Computed values

Within PBEsol, O5SbTa in No. 65 is found to have an atomic volume of 18.5 Å³ per atom.
Within PBE+rVV10L, AlIr in No. 166 is found to have an atomic volume of 14.3 Å³ per atom.
wurtzite CdTe in P63mc was studied in r2SCAN, where its atomic volume equals 35.3 Å³ per atom. Experimentally, CdTe (F-43m) has a volume of 34.01 Å³/atom (diffraction).
Within PET-MAD-S 1.6 (machine-learned potential), ScNbGa2Sb2 in Amm2 is found to have an atomic volume of 19.9 Å³ per atom.
PbSnSSe in P4/mmm (+1% uniaxial strain along [110]) was studied in LDA, where its atomic volume equals 25.7 Å³ per atom.
spinel CoFe2O4 in No. 227 was studied in PBE, where its atomic volume equals 10.3 Å³ per atom.
CuAu-I ordered As2GaIn was studied in revTPSS, where its atomic volume equals 25.6 Å³ per atom.
Within MACE-MPA-0 (machine-learned potential), InPS4 in I-4 is found to have an atomic volume of 25.5 Å³ per atom. Measurements on it find a volume of 23.87 Å³/atom (diffraction).
Cd2HgSe3 in No. 119 was studied in PBEsol, where its atomic volume equals 28.5 Å³ per atom.
CrN3TaW in No. 156 was studied in MACE-MPA-0 (machine-learned potential), where its atomic volume equals 9.9 Å³ per atom.
rutile IrO2 was studied in optB88-vdW, where its atomic volume equals 11.0 Å³ per atom. In the lab, it shows a volume of 10.68 Å³/atom (diffraction).
Ge5Si3Sn2 in No. 160 (uniaxially strained by +0.75% along [0001]) was studied in PET-OMAD-S (machine-learned potential), where its atomic volume equals 24.1 Å³ per atom.
Er4Ni5Ge6 in Cmc21 was studied in PBE, where its atomic volume equals 17.8 Å³ per atom.
theta-Al2O3 (-1.5% equibiaxial strain in (001)) was studied in PBEsol, where its atomic volume equals 9.2 Å³ per atom. In the lab, unstrained Al2O3 (C2/m) shows a volume of 9.37 Å³/atom (diffraction).
LaY in No. 166 was studied in PBE, where its atomic volume equals 34.5 Å³ per atom.
Rh2CuAl5 in Pm was studied in PBE, where its atomic volume equals 14.4 Å³ per atom.